Calculated properties

Mg2CrMoN4 [P-6m2], 1 + 1 superlattice by PET-OMat-S (machine-learned potential) → elastic Debye temperature 874.7 K
SnPtSSe₃ [#8] by MACE-MPA-0+D3(BJ) (machine-learned potential) → volume 22.9 Å³ per atom
Sc₃Ru₂Co [#65] by HSE → theoretical band gap 0.00 eV
VPd2 [Immm] by vdW-DF3-opt2 → formation energy -0.29 eV per atom
ZrNbMo₂Si₂ [#31] by HSE → formation energy -0.69 eV per atom
Ca₄AgAuN₂ [#38], 1/1 superlattice by HSE03 → theoretical band gap 0.00 eV
indium(I) bromide (InBr) [#225] by GGA-PBEsol → formation energy -0.68 eV per atom; vs experiment: InBr (Cmcm): formation enthalpy -41.9 kcal/mol, or -0.908 eV/atom (298 K)
delafossite AgScO₂ [#166] by DFT-LDA → hole mass (harmonic mean over directions) 0.651 m_e
HfZr2Pt3 [Immm] by GGA-PBEsol → density of states within about 0.4 eV of the Fermi level 0.657 states/eV per atom
WPd2Cd [R-3m] by r²SCAN → density of states within about 0.4 eV of the Fermi level 0.710 states/eV per atom
silicon disulfide (SiS₂), 2D sheet, bilayer, one layer rotated by 180°, S directly above S by PBEsol+D3(BJ) → binding energy of the two layers 0.345 J/m²
rutile niobium dioxide [#136] by GGA-PBEsol → density of states within about 0.4 eV of the Fermi level 0.470 states/eV per atom
La₂CuAuIn₂Ga₄ [#25], 1/1 superlattice by GGA-PBEsol → volume 20.9 Å³ per atom
MgAlGaSe₄ [#3], 2/2 superlattice by TM (remark: doubtful: it includes the strain energy of another functional's geometry) → formation energy -0.86 eV per atom
Y2ZnAl [P4/mmm] by GGA-PBEsol → density of states within about 0.4 eV of the Fermi level 0.637 states/eV per atom
ordered ZrPtSi₀.₂₅Ge₀.₇₅ [#6] by BEEF-vdW (remark: doubtful: it includes the strain energy of another functional's geometry) → formation energy -0.99 eV per atom
YSiGe [#13], 2/2 superlattice by PET-OMat-S (machine-learned potential) → volume 20.6 Å³ per atom
TiMnV₄Mo₂ [#47], 1/1 superlattice by PET-OMat-S (machine-learned potential) → volume 14.0 Å³ per atom
Cu2AlGaTe4 [I-4], 1 + 1 superlattice by HSEsol → theoretical band gap 1.56 eV; vs experiment: Cu2AlGaTe4 (alloy, I-42d): band gap 1.42 eV (nanostructure)
CaMnO₂ [#59], 2/2 superlattice by HSE → largest spin moment on one atom 4.570 μB
Ti6WIr5 [Cmmm] by BEEF-vdW → density of states within about 0.4 eV of the Fermi level 0.902 states/eV per atom
ordered InSe₀.₅S₀.₅ [#10], 1/1 superlattice by r2SCAN+D4 → electron effective mass 0.27 electron masses
TiPtSi [#62] by PBEsol+DMFT → theoretical band gap 0.00 eV
nickel digermanide (NiGe₂) [#58] by HSE → volume 15.2 Å³ per atom